According to AM05, the Ag-Cu compound AgCu (P4/mmm, tetragonal) (under uniaxial strain of -2% in the [100] direction) (remark: doubtful: the k-mesh, or the interpolation on it, may be too coarse) has a density of states within about 0.2 eV of the Fermi energy of 0.290 states/eV per atom. At the DFT-r2SCAN level, MnCoGe (manganese cobalt germanide) (P63/mmc, hexagonal) (under uniaxial strain of -1.5% in the [11-20] direction) shows a density of states within about 0.2 eV of the Fermi energy of 0.392 states/eV per atom, a spin polarization around the Fermi energy of -2.59 % and a highest spin magnetic moment among all atomic sites of 3.653 Bohr magnetons. As measured, MnCoGe (hexagonal Ni2In-type, P63/mmc) has an ordered moment of 2.4 μB (for Mn, NMR). According to DFT-r2SCAN, the Co-Pt compound CoPt (R-3m, rhombohedral) (P = 10 GPa) has a density of states within about 0.2 eV of the Fermi energy of 0.849 states/eV per atom, an average band velocity magnitude at EF of 4.475 10⁵ m/s, a spin polarization around the Fermi energy of -63.46 % and a highest spin magnetic moment among all atomic sites of 2.006 Bohr magnetons. In the lab, CoPt (CuAuI type, P4/mmm) at ambient pressure shows an ordered moment of 1.6 μB (for Co, atomically ordered). According to LDA (VWN), the Sc-Pd-Cu-Ga compound Sc4PdCu2Ga (R-3m, rhombohedral) has a density of states within about 0.2 eV of the Fermi energy of 0.774 states/eV per atom. At the DFT (LDA) level, FeNi3S4 (iron nickel sulfide) (P-43m, cubic) ((001)-plane biaxial strain: +2%) shows a density of states within about 0.2 eV of the Fermi energy of 0.600 states/eV per atom, a spin polarization around the Fermi energy of 43.71 % and a highest spin magnetic moment among all atomic sites of 0.701 Bohr magnetons. At the DFT-r2SCAN level, Ge4Si3C (R3m, rhombohedral) ((11-20)-plane biaxial strain: -3%) shows a density of states within about 0.2 eV of the Fermi energy of 0.053 states/eV per atom, a strain energy per atom of 23.92 meV/atom and an avg. in-plane stress (+ = tension) of -6.946 GPa. At the BEEF-vdW level, SrRhCl6 (strontium rhodium chloride) (R-3m, rhombohedral) shows a density of states within about 0.2 eV of the Fermi energy of 0.713 states/eV per atom, a spin polarization around the Fermi energy of -85.41 % and a highest spin magnetic moment among all atomic sites of 0.559 Bohr magnetons. At the rev-vdW-DF2 level, TaPt2S3Se3 (Cm, monoclinic) shows a density of states within about 0.2 eV of the Fermi energy of 0.487 states/eV per atom. At the DFT (LDA) level, LaPtSnSi (lanthanum platinum tin silicide) (Cmcm, orthorhombic) shows a density of states within about 0.2 eV of the Fermi energy of 0.362 states/eV per atom. According to r2SCAN-L, CoB (cobalt boride) (Pnma, orthorhombic) (+3% shear, axes [100] and [010]) (remark: doubtful: the average over energy may be far from the value at the Fermi level itself, and can even change the other way) has a density of states within about 0.2 eV of the Fermi energy of 0.213 states/eV per atom. According to optB88-vdW, Ti3Se (titanium selenide) (Cmcm, orthorhombic) has a density of states within about 0.2 eV of the Fermi energy of 0.817 states/eV per atom. At the DFT-PBEsol level, NpS2 (neptunium sulfide) (P4/nmm, tetragonal) shows a density of states within about 0.2 eV of the Fermi energy of 1.875 states/eV per atom, a spin polarization around the Fermi energy of 84.75 % and a highest spin magnetic moment among all atomic sites of 3.255 Bohr magnetons. At the vdW-DF level, Ti2S2SeTe (Pm, monoclinic) shows a density of states within about 0.2 eV of the Fermi energy of 0.688 states/eV per atom. At the LAK level, the Sr-Ba-Au compound SrBa3Au4 (P3m1, trigonal) shows a density of states within about 0.2 eV of the Fermi energy of 0.557 states/eV per atom. According to WC, HfZr3Ni2Ge2Si2 (Cm, monoclinic) (P = 10 GPa) has a density of states within about 0.2 eV of the Fermi energy of 0.559 states/eV per atom. At the HSE12s level, MoNi7 (P-6m2) shows a density of states within about 0.2 eV of the Fermi energy of 0.589 states/eV per atom. At the DFT (LDA) level, the Pd-Cu-In compound Pd3Cu2In2 (C2/m, monoclinic) shows a density of states within about 0.2 eV of the Fermi energy of 0.349 states/eV per atom. At the DFT-PBEsol level, Nb2GaC (niobium gallium carbide) (R-3m, rhombohedral) shows a density of states within about 0.2 eV of the Fermi energy of 0.432 states/eV per atom and an average band velocity magnitude at EF of 4.902 10⁵ m/s. According to DFT-HSE06, Ba2AuCuAs2 (barium gold copper arsenide) (P-6m2, hexagonal) has a density of states within about 0.2 eV of the Fermi energy of 0.021 states/eV per atom. At the DFT-PBEsol level, B20 MnSi (P213, cubic) shows a density of states within about 0.2 eV of the Fermi energy of 0.693 states/eV per atom, a spin polarization around the Fermi energy of -35.06 % and a highest spin magnetic moment among all atomic sites of 0.946 Bohr magnetons. As measured, it has an ordered moment of 0.4 μB (B20, for Mn, approximate, low-temperature helical phase). According to DFT-PBEsol, the Cr-Ir-Ga compound CrIrGa (P3m1, trigonal) (remark: doubtful) has a density of states within about 0.2 eV of the Fermi energy of 0.658 states/eV per atom, a spin polarization around the Fermi energy of 73.23 %, a polycrystalline shear modulus in the Voigt-Reuss-Hill approximation of 65.80 GPa, an E_VRH of 178.6 GPa, an elastic tensor component C11 of 312.2 GPa and an elastic tensor component C12 of 187.4 GPa. At the rMS-RPBEl level, Nb8Ga (I4/mmm) shows a density of states within about 0.2 eV of the Fermi energy of 1.005 states/eV per atom. According to vdW-DF-cx, Ba6MgAu (I4/mmm) has a density of states within about 0.2 eV of the Fermi energy of 1.217 states/eV per atom. According to r2SCAN+D4, LuAuSi (lutetium gold silicide) (P-6m2, hexagonal) (under uniaxial strain of +1.5% in the [0001] direction) has a density of states within about 0.2 eV of the Fermi energy of 0.271 states/eV per atom.